Calculated properties

We ran LDA on LaAg2Si2 (space group I4/mmm) and found that its density of electronic states g(E) within roughly 0.2 eV on either side of the Fermi level is 0.258 states/eV per atom.
We ran LDA on Rb<sub>2</sub>HgF<sub>5</sub> (space group P4/mmm) and found that its density of electronic states g(E) within roughly 0.2 eV on either side of the Fermi level is 0.581 states/eV per atom.
When NbN (space group I41md) (+1.2% biaxial strain in the (001) plane) is calculated with r²SCAN, the relative change in the (001) interplanar spacing is -0.532 %.
We ran GGA-PBEsol on K2NiF4-type Ca2SiO4 (space group I4/mmm) (+2.4% uniaxial strain along [110]) and found that its static dielectric constant is 17.9.
We ran GGA-PBEsol on In<sub>3</sub>BAsSb<sub>3</sub> (space group R3m) and found that its bulk modulus B is 52 GPa.
We ran GGA-PBEsol on TiTaO4 (space group I41md) and found that its atomic volume is 11.1 Å³/atom.
We ran r²SCAN on Mg<sub>6</sub>ZrO<sub>8</sub> (space group Fm-3m) and found that its E<sub>f</sub> is -2.99 eV atom⁻¹.
We ran GGA-PBEsol on Mg<sub>3</sub>Zn<sub>3</sub>S<sub>2</sub>Se<sub>2</sub>Te<sub>2</sub> (space group P1) and found that its atomic volume is 24.9 Å³/atom.
We ran HSE on LiClF2 (space group C2/m) and found that its theoretical lowest direct bandgap is 3.801 eV.
We ran HSE on CdAl<sub>4</sub>As<sub>4</sub>Te (space group R3m) and found that its theoretical band gap is 1.44 eV.
When Cd<sub>3</sub>Ga<sub>3</sub>Bi<sub>3</sub>SeS<sub>2</sub> (space group Cm) is calculated with LDA, the atomic volume is 27.9 Å³/atom.
We ran SCAN on Pd<sub>2</sub>AuIn<sub>2</sub> (space group P3m1) (remark: doubtful: it includes the strain energy of another functional's geometry) and found that its E<sub>f</sub> is -0.47 eV atom⁻¹.
We ran LDA on Mg<sub>3</sub>Rh<sub>2</sub>Au (space group Cmmm) (on the lattice of Mg3Rh2Ni) and found that its density of electronic states g(E) within roughly 0.2 eV on either side of the Fermi level is 0.207 states/eV per atom.
When Mg<sub>2</sub>CdHg<sub>4</sub>S<sub>7</sub> (space group R3m) is calculated with r²SCAN, the E<sub>f</sub> is -0.72 eV atom⁻¹.
When PbCdSn<sub>2</sub>Se<sub>4</sub> (space group P2/m) is calculated with HISS, the atomic volume is 26.5 Å³/atom.
When TiRuRh2 (space group P4/mmm) is calculated with r²SCAN, the electron-phonon resistivity at 300 K is 17.6 uOhm cm.
When PtPdIn (space group C2/m) (+1.8% shear strain between [010] and [001]) is calculated with PET-OMAD-S (machine-learned potential), the lowest optical phonon frequency at Γ (imaginary shown as negative) is 70.75 cm^-1.
Experiment gives MnSiO3 (P-1) a volume of 11.60 Å³/atom (diffraction). We ran PET-OMat-S (machine-learned potential) on manganese metasilicate (space group R-3) and found that its atomic volume is 9.9 Å³/atom.
We ran PBEsol+DMFT on Ti<sub>2</sub>HfNbC<sub>4</sub> (space group P4mm) and found that its maximum long-time d-shell magnetic moment in the paramagnetic phase is 0.033 Bohr magnetons, its highest instantaneous on-site magnetic moment of the d electrons is 1.643 Bohr magnetons and its quasiparticle mass enhancement is 1.045.
We ran PBEsol+SOC on GdGa<sub>3</sub>O<sub>6</sub> (space group R3) (-1.2% uniaxial strain along [0001]) and found that its largest local spin magnetic moment μ<sub>spin</sub> is 6.737 Bohr magnetons and its magnitude of the largest atomic orbital magnetic moment is 0.018 Bohr magnetons.
When Cu4SSeTe2 (space group P3m1) is calculated with MACE-MPA-0 (machine-learned potential), the atomic volume is 22.4 Å³/atom.
We ran r²SCAN+rVV10 on LaMgAsO (space group P4/nmm) and found that its E<sub>f</sub> is -2.28 eV atom⁻¹.
When IrAg2In3 (space group P2/m) is calculated with GGA-PBEsol, the lowest optical phonon frequency at Γ (imaginary shown as negative) is 45.62 cm^-1.
When wurtz-kesterite copper zinc silicon sulfide (+2.4% biaxial strain in the (100) plane, other dimensions held) is calculated with GGA-PBEsol (remark: without LO-TO splitting), the top zone-centre optical mode is 476 cm^-1.